DFT results

Crystal	Space group	Case	Functional	Remark	Result	observed
orpiment (As<sub>2</sub>S<sub>3</sub>)	P2<sub>1</sub>/c	point defect Sb<sub>S</sub> (site 1 of 3), 1 in 24	r2SCAN+D3(BJ)	-	calculated largest E<sub>g</sub> near the Fermi energy 0.746 eV; calculated highest occupied to lowest unoccupied eigenvalue gap 0.709 eV	undoped As2S3 (monoclinic, P21/c): band gap 2.5 eV
trigonal GeBiTe<sub>3</sub>	P-31m	point defect Sb<sub>Bi</sub>, 1 in 6	HSE06+D3(BJ)	-	calculated largest E<sub>g</sub> near the Fermi energy 0.882 eV; calculated highest occupied to lowest unoccupied eigenvalue gap 0.882 eV	-
chalcopyrite ZnSiP2	I-42d	In substituting for Si, 1 in 8	HSE06	-	calculated largest E<sub>g</sub> near the Fermi energy 1.885 eV; calculated highest occupied to lowest unoccupied eigenvalue gap 0.000 eV	ZnSiP2 (chalcopyrite, I-42d): band gap 2.13 eV (300 K, pseudodirect, undoped)
monoclinic ReSrO<sub>3</sub>	C2/m	point defect Sb<sub>Re</sub>, 1 in 6	PBEsol	-	calculated largest E<sub>g</sub> near the Fermi energy 0.494 eV; calculated highest occupied to lowest unoccupied eigenvalue gap 0.494 eV	-
cubic BiRhS	P2<sub>1</sub>3	point defect Ni<sub>Rh</sub>, 12.5% Ni	HSE06	-	calculated largest E<sub>g</sub> near the Fermi energy 0.415 eV; calculated highest occupied to lowest unoccupied eigenvalue gap 0.000 eV	-
monoclinic Al<sub>4</sub>In<sub>3</sub>P<sub>2</sub>As<sub>5</sub>	Cm	-	HSE06	-	calculated largest E<sub>g</sub> near the Fermi energy 2.023 eV; calculated highest occupied to lowest unoccupied eigenvalue gap 2.023 eV	-
ScAg2GaS4	I-4	Pb substituting for Ga, 1 in 5	r2SCANh	-	calculated largest E<sub>g</sub> near the Fermi energy 1.594 eV; calculated highest occupied to lowest unoccupied eigenvalue gap 0.682 eV; total spin magnetic moment of the cell 1 μB; maximum local spin moment 0.120 μB	-
CdZn5S5Se	Cm	P substituting for S (site 1 of 5), 1 in 15	EV93	-	calculated largest E<sub>g</sub> near the Fermi energy 1.920 eV; calculated highest occupied to lowest unoccupied eigenvalue gap 0.000 eV	-
rhombohedral CrIn<sub>2</sub>ScO<sub>6</sub>	R3	point defect Sn<sub>Cr</sub>, 1 in 4	r2SCAN+rVV10	doubtful: the moment doesn't fit the electron count, so bands are partly filled on this k-mesh	calculated largest E<sub>g</sub> near the Fermi energy 1.450 eV; calculated highest occupied to lowest unoccupied eigenvalue gap 0.000 eV	-
rhombohedral SnMn<sub>2</sub>MgO<sub>6</sub>	R3	neutral point defect V<sub>Mn</sub> (site 1 of 2), 40-atom cell	HSE06	doubtful	calculated largest E<sub>g</sub> near the Fermi energy 0.440 eV	-
rutile GeO<sub>2</sub>	P4<sub>2</sub>/mnm	point defect Pb<sub>Ge</sub>, 6.25% Pb	HSE06	-	calculated largest E<sub>g</sub> near the Fermi energy 3.390 eV; calculated highest occupied to lowest unoccupied eigenvalue gap 3.390 eV	undoped GeO2 (rutile, P42/mnm): band gap 4.68 eV (10 K, optical absorption)
cubic BN	F-43m	point defect Co<sub>B</sub>, 6.25% Co	DD-RSH-CAM	doubtful	calculated largest E<sub>g</sub> near the Fermi energy 4.243 eV	undoped BN (zincblende, F-43m): band gap 6.4 eV (300 K)
V2MnBr6	C2/m	neutral Mn-on-V antisite, 27-atom cell	HSE06	not the ground state	calculated largest E<sub>g</sub> near the Fermi energy 3.403 eV; calculated highest occupied to lowest unoccupied eigenvalue gap 3.403 eV; total spin magnetic moment of the cell 35 μB; maximum local spin moment 4.664 μB	-
rhombohedral ordered AlP<sub>0.4</sub>As<sub>0.4</sub>Sb<sub>0.2</sub>	R3m	point defect C<sub>P</sub> (site 1 of 2), 1 in 8	HSE06	doubtful	calculated largest E<sub>g</sub> near the Fermi energy 0.661 eV; total spin magnetic moment of the cell 0.000 μB; maximum local spin moment 0.000 μB	-
monoclinic SnNiCu<sub>2</sub>O<sub>4</sub>	P2/m	point defect Zn<sub>Cu</sub> (site 1 of 2), 1 in 8	r2SCANh	doubtful: the moment doesn't fit the electron count, so bands are partly filled on this k-mesh	calculated largest E<sub>g</sub> near the Fermi energy 1.106 eV; calculated highest occupied to lowest unoccupied eigenvalue gap 0.000 eV; total spin magnetic moment of the cell 8 μB; maximum local spin moment 1.719 μB	-
hexagonal AlLa<sub>3</sub>MgS<sub>7</sub>	P6<sub>3</sub>	point defect As<sub>S</sub> (site 3 of 3), 1 in 14	HSE12	doubtful	calculated largest E<sub>g</sub> near the Fermi energy 1.529 eV	-
corundum-type In<sub>2</sub>O<sub>3</sub>	-	point defect Se<sub>O</sub>, 1 in 24	HSE06	-	calculated largest E<sub>g</sub> near the Fermi energy 1.790 eV; calculated highest occupied to lowest unoccupied eigenvalue gap 1.790 eV	undoped In2O3 (corundum type, R-3c): band gap 3.0 eV (approximate)
monoclinic ZnBa<sub>2</sub>O<sub>3</sub>	C2/c	-	PBE0-1/3	-	calculated largest E<sub>g</sub> near the Fermi energy 5.984 eV; calculated highest occupied to lowest unoccupied eigenvalue gap 5.984 eV	-
monoclinic NbBiBa<sub>2</sub>O<sub>6</sub>	C2/c	-	DD-RSH-CAM	-	calculated largest E<sub>g</sub> near the Fermi energy 3.931 eV; calculated highest occupied to lowest unoccupied eigenvalue gap 3.931 eV	NbBiBa2O6 (double perovskite, R-3): band gap 2.8 eV (film, 300 K, UV-vis-NIR absorption)
orthorhombic ordered Mg<sub>1.5</sub>Zn<sub>0.5</sub>SnO<sub>4</sub>	Imm2	neutral point defect Sn<sub>i</sub>, 28-atom cell	MGGAC	-	calculated largest E<sub>g</sub> near the Fermi energy 1.154 eV; calculated highest occupied to lowest unoccupied eigenvalue gap 1.154 eV	-
orthorhombic ordered Sc<sub>0.2</sub>In<sub>0.4</sub>Al<sub>0.4</sub>N	Imm2	point defect Cd<sub>Al</sub>, 1 in 10	DD-RSH-CAM	doubtful	calculated largest E<sub>g</sub> near the Fermi energy 1.771 eV	-
monoclinic SrHOI	C2/m	-	r2SCAN+rVV10	-	calculated largest E<sub>g</sub> near the Fermi energy 4.540 eV; calculated highest occupied to lowest unoccupied eigenvalue gap 4.540 eV	-
triclinic CoLiSO<sub>4</sub>F	P-1	point defect Mn<sub>Co</sub> (site 1 of 2), 1 in 4	HSE06	-	calculated largest E<sub>g</sub> near the Fermi energy 4.526 eV; calculated highest occupied to lowest unoccupied eigenvalue gap 4.526 eV; total spin magnetic moment of the cell 14 μB; maximum local spin moment 4.428 μB	-
orthorhombic ZrCdTlF<sub>7</sub>	Cmcm	neutral point defect Tl<sub>Zr</sub>, 40-atom cell	r²SCAN	-	calculated largest E<sub>g</sub> near the Fermi energy 3.552 eV; calculated highest occupied to lowest unoccupied eigenvalue gap 0.050 eV	-